Formula  Space group  System  Functional  Remark  Average volume per atom [Å³/atom]  expt.
GeHfO4  Cmmm  -  PBEsol  -  11.0  GeHfO4 (I41/a): volume 10.34 Å³/atom (diffraction)
TaW6  I4/mmm  -1.5% (001) biaxial strain  PET-MAD-S 1.6 (machine-learned potential)  -  15.9  -
Li2MnF6  P-3m1  -  MACE-MPA-0 (machine-learned potential)  -  10.9  volume 10.44 Å³/atom (diffraction)
Cd3SeTe2  P3m1  uniaxial strain ε = -1% along [0001]  PET-MAD-S 1.6 (machine-learned potential)  -  33.0  -
α-SnSe  Pnma  -  LDA  -  25.2  SnSe (Fm-3m): volume 27.27 Å³/atom (diffraction)
NaNb4O18V5  Cm  -  PBE+U  -  11.4  -
BiNaP2Se6  P2_1  -  PBE  -  26.8  -
Al2As2GaP  P3m1  -  GFN1-xTB (tight binding)  -  22.1  -
CrHf2N3  C2/m  C2/m ordering  PBEsol  -  10.4  -
Li4NbO4  I4/m  uniaxial strain ε = +1.5% along [100]  PET-MAD-S 1.6 (machine-learned potential)  -  10.6  -
ordered Ba0.5Sr0.5TiO3  Pm  -  PBE  -  12.8  -
ordered MnS0.5Te0.5  Pm  uniaxial strain ε = +1.5% along [100]  PBE  -  25.5  -
indium bismuthide (InBi)  R-3m  -  PBEsol  -  28.5  InBi (P4/nmm): volume 29.88 Å³/atom (diffraction)
YScGa2N4  R-3m  -  PBEsol  -  11.1  -
pyrophanite (manganese(II) titanate)  R-3  -  PBEsol  -  10.6  volume 10.89 Å³/atom (diffraction)
Ag3AlCu3Sn  Pm  -  MACE-MPA-0 (machine-learned potential)  -  16.0  -
ordered Ba0.5Sr0.5ZrO3  Fm-3m  -  PBE  -  14.9  -
ordered Zr0.75Hf0.25O2  P-4m2  +0.75% (001) biaxial strain  PBEsol  -  11.2  -
CoMo  R-3m  -  MACE-MPA-0 (machine-learned potential)  not the ground state  13.3  -
KOs2S6  Fd-3m  at p = 4 GPa  PBEsol  -  21.5  -
zirconium diselenide (ZrSe2)  I4_1/amd  -  GFN1-xTB (tight binding)  -  25.9  -
Cl4LiN4Zr4  R-3m  -1.5% (0001) biaxial strain  PBE+D3(BJ)  -  16.2  -
Hf3Ti3C4  P3m1  at 8 GPa  WC  -  13.0  -
Ba2YFe4O8  Cmmm  -  PBE+U  -  14.5  -